[DFT-PBE] OsPS [P21/c]: calculated direct band gap = 1.29 eV
[DFT-r2SCAN] AgNa₃C₄ [C2/m]: calculated direct band gap = 2.50 eV
[DFT-PBE] rhombohedral antimony tritelluride [R3̄m]: calculated direct band gap = 0.26 eV
[r²SCANh] barium tellurite [P2₁/m]: calculated direct band gap = 3.88 eV, mass per unit volume = 5.57 g cm⁻³, energy relative to the most stable decomposition products = -30 meV atom⁻¹ [experimental value: smallest direct gap = 3.8 eV (powder, diffuse reflectance)]
[HSE06+D3] palladium disulfide [P1̄], no spin: calculated direct band gap = 1.67 eV, mass per unit volume = 5.21 g cm⁻³ [experimental value: PdS2 (orthorhombic, Pbca): density = 4.71 g/cm³]
[DFT-HSE06] Bi₂Li₈O₇ [Cm]: calculated direct band gap = 4.27 eV
[DFT-HSE06] LuCsOF₂ [P4/mmm]: calculated direct band gap = 5.25 eV
[DFT-HSE06] InScCa₂S₄ [Cmmm]: calculated direct band gap = 1.69 eV
[DFT-HSE06] tetragonal lithium ytterbium tetrafluoride: calculated direct band gap = 6.68 eV
[DFT-HSE06] BeSrBaP₂ [C2/m]: calculated direct band gap = 1.50 eV
[DFT-HSE06] InTl₃Cl₆ [P2₁/c]: calculated direct band gap = 4.01 eV
[DFT-HSE06] CdLuRbF₆ [Imma]: calculated direct band gap = 6.32 eV
[DFT-HSE06] Na₂SiN₂ [Ibam]: calculated direct band gap = 3.87 eV, mass per unit volume = 2.73 g cm⁻³, energy relative to the most stable decomposition products = 13 meV atom⁻¹
[DFT-r2SCAN] sodium hexafluoroniobate(V) [Fm3̄m]: calculated direct band gap = 6.16 eV
[DFT-HSE06] ordered Sn₀.₅Ge₀.₅Se [P2₁/m]: calculated direct band gap = 1.50 eV
[DFT-HSE06] V₂AsCl [R3̄m]: calculated direct band gap = 2.42 eV